Computed values

compound  space group  case  method  remark  result  lab value
KBrF6  R-3m  (11-20) surface, 7.7 Å film  HISS+SOC  -  ionization potential (IP) 9.6 eV  -
1T-platinum disulfide  P-3m1  Ta atom occupying a Pt lattice site, 1/9 substitution  r2SCAN-L  doubtful: it includes the strain energy of another functional's geometry  substitution energy -1.3 eV  -
SrGeOSe2  P212121  -  hybrid DFT (HSE06)  -  theoretical largest Eg near the Fermi energy 3.499 eV; theoretical gap between the highest occupied and lowest unoccupied levels 3.499 eV  band gap = 3.16 eV (UV-vis diffuse reflectance)
potassium germyl  Pmn21  -  HISS  -  theoretical largest Eg near the Fermi energy 3.663 eV; theoretical gap between the highest occupied and lowest unoccupied levels 3.663 eV  -
Al5P2Sb3  I-4m2  (100) surface, 4.2 Å film  HSE12s  -  ionization potential (IP) 5.4 eV  -
Al2Ag5  P-1  Ga atom occupying an Al lattice site, 1/8 substitution  WC  doubtful: it includes the strain energy of another functional's geometry  substitution energy 0.3 eV  -
Ba4As  Pm-3m  -  DFT-PBEsol  -  density of states within about 0.4 eV of the Fermi energy 1.368 states/eV per atom; Voigt–Reuss–Hill shear modulus 9.17 GPa; Young's modulus (Voigt–Reuss–Hill average) 23.34 GPa; c11 40.20 GPa; c12 5.49 GPa; c44 5.81 GPa  -
Cu2GdSi2  I4/mmm  -  N12  -  density of states within about 0.2 eV of the Fermi energy 0.353 states/eV per atom; spin polarisation in the vicinity of the Fermi level -30.36 %; largest atomic spin magnetic moment 6.686 Bohr magnetons  ordered moment = 7.2 μB (polycrystal, for Gd, 2 K, neutron powder diffraction)